Computed values

cubic Al7 Si16 Sr4 (No. 218)
functional: r²SCAN
theoretical density: 2.79 g/cm3
energy above the convex hull of competing phases: 67 meV atom⁻¹
cohesive energy Ec: 4.15 eV/atom
D(EF): 0.18 per eV per atom

Bi2WO6 (Pca21)
functional: r²SCAN
formation enthalpy: -1.84 eV/atom
experiment: formation enthalpy = -1441 kJ/mol (oxide-melt solution calorimetry)

RbBiS2 (R-3m)
functional: r²SCAN
remark: without LO-TO splitting
ω_max(Γ): 253 cm-1

LiCo2 (Fd-3m)
functional: r²SCAN
maximum local moment m_max: 1.91 Bohr magnetons
μ0M: 1.04 T
absolute DOS spin polarization at EF: 69 %
energetic preference for ferromagnetism over the lowest-lying alternative ordering: 147 meV per magnetic atom

monoclinic Al4 Na8 Nb1 O20 Ta3 (No. 11)
functional: r2SCAN, of the electrons alone, at long wavelengths
refractive index (RI): 1.910
linear birefringence: 0.104

NiPdP4 (P2/m)
functional: PBEsol
G: 79 GPa
elastic modulus: 203 GPa

cubic Te1 Tm1 (No. 225)
functional: r2SCAN+rVV10
G: 25 GPa
elastic modulus: 68 GPa

trigonal Hf1 La1 O6 Ta1 (No. 149)
functional: r2SCANh
calculated VBM–CBM gap: 5.75 eV

Pt7Cu (Fm-3m), (110) surface
functional: r²SCAN
work function Φ: 5.26 eV

ullmannite-type IrSbSe
functional: HSE06
calculated VBM–CBM gap: 1.91 eV

tetragonal C1 V2(111) surface (No. 136)
functional: r²SCAN
work function Φ: 4.69 eV

rhombohedral Ge2 K1 Sb1 Si5 (No. 160)
functional: r2SCAN+rVV10
formation enthalpy: -0.01 eV/atom

orthorhombic La3 Sb2 Te1 (No. 71)
functional: r2SCAN+rVV10
net spin moment: 0.00 Bohr magnetons per atom

TaW2B (Cmcm), (041) surface
functional: PBEsol
work function Φ: 4.63 eV

hexagonal As1 Rb1 Si1 Te1 (No. 186)
functional: r²SCAN
G: 12 GPa
elastic modulus: 31 GPa

trigonal Co1 Cr1 O6 W1 (No. 149)
functional: r²SCAN
compression modulus: 273 GPa

MgW3O8 (P-1)
functional: r²SCAN
net spin moment: 0.00 Bohr magnetons per atom

Cs4Pt3S5 (R-3), temperature: 300
functional: r²SCAN
r2SCAN BTE 4ph share of heat-carrying phonon scattering at T = 300 K: 9.1 %
thermal-conductivity-weighted median phonon mean free path at 300 K from r2SCAN BTE calculations: 16.0 nm

ε-GaSe
functional: vdW-DF-cx
theoretical density: 5.05 g/cm3
energy above the convex hull of competing phases: -67 meV atom⁻¹
experiment: GaSe (phase not stated): density = 5040 kg/m³, or 5.04 g/cm³

Mg4Pt4GeSb3 (P-43m)
functional: r2SCAN+rVV10
width of the transparency window above the lowest plasmon: 0.00 eV
width of the spectral range with hyperbolic behavior: 0.00 eV
metric chroma (C*): 47
CIE L*: 73
a*: 27
b* (yellowness/blueness): 39

orthorhombic Al1 Ga1 O4 Zn1 (No. 74)
functional: r²SCAN
theoretical density: 5.44 g/cm3
energy above the convex hull of competing phases: 8 meV atom⁻¹
cohesive energy Ec: 5.20 eV/atom

trigonal In2 Mg2 S5 (No. 164)
functional: G0W0 with spin-orbit coupling
calculated VBM–CBM gap: 2.61 eV

Ca4Sb2S (I-42d), (001) surface
functional: r2SCAN+rVV10
remark: perhaps lowered by a distortion
surface energy γ: 0.78 J/m^2

hexagonal Hf1 N1 (No. 194)
functional: r²SCAN
G: 190 GPa
elastic modulus: 464 GPa
experiment: Hf1 N1 (cubic, Fm-3m): shear modulus = 202 GPa; Hf1 N1 (rock salt, Fm-3m): Young's modulus = 498 GPa (orientation average from single-crystal elastic constants)

LaNb7O19 (P1)
functional: HSE06
calculated smallest direct gap: 4.19 eV
theoretical density: 4.96 g/cm3
energy above the convex hull of competing phases: 18 meV atom⁻¹

orthorhombic Al1 K1 Sb4(203) surface (No. 62)
functional: r2SCAN+rVV10
remark: may be polar
surface energy γ: 0.58 J/m^2

rhombohedral Dy4 Hf1 Mo3 O14 (No. 148)
functional: r2SCAN+U
volume: 12.5 Å3/atom

tetragonal F1 O1 Ti1 (No. 123)
functional: r2SCAN, from the optical spectrum
free-carrier plasma frequency ωp: 4.86 eV

monoclinic Al2 Cu2 Se1 Te3 (No. 5)
functional: r2SCAN+rVV10
formation enthalpy: -0.47 eV/atom

Ag2SiP2 (I-42d)
functional: r²SCAN
formation enthalpy: -0.12 eV/atom

orthorhombic Ag1 Ba8 P5 (No. 17)
functional: r²SCAN
G: 18 GPa
elastic modulus: 44 GPa

BaBe8As2P4 (Immm), temperature: 300
functional: r2SCAN+rVV10
remark: without scattering by electrons
lattice thermal conductivity along the most conductive direction at 300 K (BTE, r2SCAN): 11.97 W/m·K
lattice contribution to the thermal conductivity at 300 K (directional average, single isotope per element, r2SCAN + BTE): 8.84 W/m·K
κph,a (300 K, r2SCAN BTE): 11.97 W/m·K
lattice contribution to the thermal conductivity along b at 300 K (Boltzmann transport, r2SCAN meta-GGA): 11.66 W/m·K
c-axis κ_lat at 300 K from first-principles Boltzmann transport (r²SCAN): 2.84 W/m·K